[HSE06+D3] ordered Zr0.75Ti0.25Se2 (space group R-3m), two-dimensional crystal, 2 layers: calculated minimum direct energy gap = 0.725 eV
[HSE06+D3(BJ)] Sb6 Se4 Te5 (space group C2/m), two-dimensional crystal, 2 layers: calculated minimum direct energy gap = 0.468 eV
[DFT (LDA)] Pb3 S2 Sn2 Te3 (space group Cm), (010) surface, 8.7 Å film: calculated minimum direct energy gap = 0.860 eV
[DFT (r2SCAN)] Cd1 Hg1 Mg2 Se4 (space group P3m1), (11-20) surface, 8.6 Å film: calculated minimum direct energy gap = 1.954 eV
[DFT (r2SCAN)] PbSnO3 (lead metastannate) (space group R-3), (11-20) surface, 10.9 Å film: calculated minimum direct energy gap = 3.273 eV [observed: bulk PbSnO3 (Fd-3m): band gap 2.8 eV (powder, UV-vis diffuse reflectance)]
[hybrid DFT (HSE06)] NaBH4 (sodium tetrahydridoborate) (space group P42/nmc), (110) surface, 9.0 Å film: calculated minimum direct energy gap = 7.257 eV
[DFT (r2SCAN)] As1 Fr1 Li2 (space group Pmmn), (010) surface, 7.0 Å film: calculated minimum direct energy gap = 1.163 eV
[HSEsol] HgSe (space group Pmmn), (001) surface, 6.4 Å film: calculated minimum direct energy gap = 1.075 eV [observed: bulk HgSe (F-43m): band gap 0.0 eV (zero-gap material)]
[HISS] ordered Hg0.25Zn0.75S (space group P3m1), (11-20) surface, 3.9 Å film: calculated minimum direct energy gap = 3.821 eV
[DFT (LDA)] 4H-silver monoiodide: calculated minimum direct energy gap = 1.325 eV [observed: AgI (wurtzite, P63mc): band gap 2.8 eV (300 K)]
[DFT (LDA)] Ba1 Ga1 Li1 P2 (space group C2/m), (100) surface, 10.8 Å film: calculated minimum direct energy gap = 0.441 eV
[DFT (r2SCAN)] I5 Na4 Tl1 (space group Immm): calculated minimum direct energy gap = 3.547 eV